Simulation summary

hexagonal Be1 Na1 Sb1 (space group No. 194), under biaxial strain of -1.6% in the (0001) plane; DFT-PBEsol; out-of-plane strain normal to (0001) 0.788 %
rhombohedral calcium cyanamide (space group No. 166), +1.5% shear deformation between [0001] and [1-100]; DFT-PBE; lowest optical phonon frequency at Γ (imaginary shown as negative) 235.6 cm-1; mean electronic dielectric constant ε∞ 3.346; orientationally averaged refractive index in the long-wavelength limit 1.829
CuZnO2 (space group R-3m); DFT-PBEsol; density of electronic states g(E) within roughly 0.2 eV on either side of the Fermi level 0.563 states/eV per atom; mean Fermi velocity ⟨vF⟩ 2.407 10⁵ m/s; DOS spin polarization near EF -76.55 %; highest spin magnetic moment among all atomic sites 0.560 μ_B; total-energy difference E − E_R3m 67.57 meV atom⁻¹
cubic Ga1 Pb1 V6 (space group No. 200); WC; magnetization M 0.00 μB/atom
tetragonal tin dioxide (space group No. 137); DFT-PBE; mean atomic volume 12.1 A^3/atom [experiment: SnO2 (P42/mnm): volume 11.91 Å³/atom (diffraction)]
orthorhombic Co5 Fe3 (space group No. 38); SevenNet-l3i5 (machine-learned potential); Hill shear modulus 75.85 GPa; E_VRH 200.2 GPa
cubic Bi1 Ca1 Na3 Se4 (space group No. 215); DFT-PBE; mean atomic volume 32.6 A^3/atom
monoclinic ordered CdS0.375Se0.625 (space group No. 10); PET-OMAD-S (machine-learned potential); lowest optical phonon frequency at Γ (imaginary shown as negative) 29.95 cm-1
beta-silicon nitride; DFT-PBE; mean atomic volume 10.6 A^3/atom [experiment: volume 10.39 Å³/atom (150 K, diffraction)]
tetragonal Co1 Mn1 (space group No. 123), under biaxial strain of -2% in the (110) plane; WC; computed band gap Eg 0.00 eV
monoclinic Re3 S3 Se5 W1 (space group No. 6); PBE+D3(BJ); ΔHf -0.37 eV atom⁻¹
rhombohedral ordered Mg0.5Zn0.5O (space group No. 166); HSE06@PBE; computed band gap Eg 4.46 eV [experiment: Mg0.5Zn0.5O (alloy, P63mc): band gap 4.5 eV (film)]
monoclinic Co1 Mg2 O6 V1 (space group No. 11); DFT-r2SCAN; magnetization M 0.00 μB/atom
orthorhombic Ge1 O6 Si2 (space group No. 21), under biaxial strain of +1% in the (001) plane; DFT (LDA); cell length a 5.162 Å; b-axis lattice constant 9.075 Å; c lattice constant 5.575 Å; crystallographic density Dx 2.859 g cm⁻³; average nearest-neighbour interatomic distance 1.624 Å; shortest bond length from O to its first coordination sphere 1.609 Å
NbMo3 (space group P2/m); DFT-PBEsol; density of electronic states g(E) within roughly 0.4 eV on either side of the Fermi level 0.525 states/eV per atom
Mo3Co (space group P4/mmm); DFT-PBEsol; computed band gap Eg 0.00 eV
tetragonal Au1 Mn2 (space group No. 139); DFT (LDA) (remark: not the ground state; doubtful: it includes the strain energy of another functional's geometry); ΔHf 0.49 eV atom⁻¹
HfMo2ReS8 (space group P3m1), -4.5% uniaxial strain along [0001], other dimensions held; PBE+D3(BJ); average nearest-neighbour interatomic distance 2.426 Å; shortest bond length from S to its first coordination sphere 2.382 Å; distance from sulfur to the furthest atom in its first coordination sphere 2.497 Å
tetragonal Cd1 Se2 Sn1 (space group No. 123), ε_[001] = -1.2%, uniaxial; DFT-r2SCAN; cell length a 4.146 Å; c lattice constant 5.769 Å; crystallographic density Dx 6.515 g cm⁻³; average nearest-neighbour interatomic distance 2.885 Å; shortest bond length from Se to its first coordination sphere 2.885 Å; distance from selenium to the furthest atom in its first coordination sphere 2.932 Å
rhombohedral antimony selenide; PBE+D3(BJ) (remark: without LO-TO splitting); highest phonon wavenumber at q = 0 (without LO–TO splitting) 207 cm-1 [experiment: Sb2Se3 (Pnma): highest zone-centre phonon 213 cm⁻¹ (at 300 K, by Raman spectroscopy, on a single crystal)]
cubic barium zirconate (space group No. 221), ε_[111] = +1.2%, uniaxial; GW (G0W0 from PBEsol); computed direct band gap 4.921 eV [experiment: unstrained BaZrO3 (cubic perovskite, Pm-3m): smallest direct gap 4.86 eV (UV-visible transmittance)]
trigonal Hf3 O8 Sn1 (space group No. 156), under biaxial strain of -0.8% in the (0001) plane; DFT (LDA); cell length a 6.221 Å; c lattice constant 10.34 Å; crystallographic density Dx 3.747 g cm⁻³; average nearest-neighbour interatomic distance 1.915 Å; shortest bond length from Hf to its first coordination sphere 1.907 Å; distance from hafnium to the furthest atom in its first coordination sphere 1.925 Å
M'-type yttrium tantalate, starting from the P2/c structure; GW (G0W0 from PBE); computed band gap Eg 5.72 eV [experiment: optical gap 5.1 eV (at an unstated temperature, from absorption and luminescence, on a powder)]
WN (space group P63mc), -1.2% biaxial strain in the (0001) plane; DFT-PBEsol; out-of-plane strain normal to (0001) 0.870 %
tetragonal ordered Sn0.5Ge1.5Pb (space group No. 119); PET-OMat-S (machine-learned potential); Hill shear modulus 21.76 GPa; E_VRH 55.33 GPa; C11 73.59 GPa; C12 16.92 GPa; C13 30.99 GPa; C33 58.05 GPa
trigonal B5 In1 N4 P2 (space group No. 156), at the lattice parameters of GaB5N4P2; PBE+D3(BJ); average nearest-neighbour interatomic distance 1.800 Å; ⟨d⟩ from the In site to its 3 NNs 2.861 Å
CoZn (space group P-6m2); DFT-PBEsol; mean atomic volume 11.6 A^3/atom
monoclinic ordered Ge0.25Si0.75O2 (space group No. 10); PET-OMAD-S (machine-learned potential); mean atomic volume 8.2 A^3/atom
tetragonal ordered AlP0.5Sb0.5 (space group No. 115), ε_[100] = -2.4%, uniaxial; PET-OMat-S (machine-learned potential); lowest optical phonon frequency at Γ (imaginary shown as negative) 94.01 cm-1
Pt1 Se4 Sn1, 2D sheet; rSCAN; IP 5.79 eV
hcp lutetium; optB88-vdW; mean atomic volume 27.9 A^3/atom [experiment: volume 29.69 Å³/atom (diffraction)]
Ga4P2AsSb (space group Cm); DFT-PBE; cell length a 13.49 Å; b-axis lattice constant 4.062 Å; c lattice constant 7.041 Å; crystallographic density Dx 4.699 g cm⁻³; average nearest-neighbour interatomic distance 2.436 Å; lattice parameter β (conventional cell) 100.0 degrees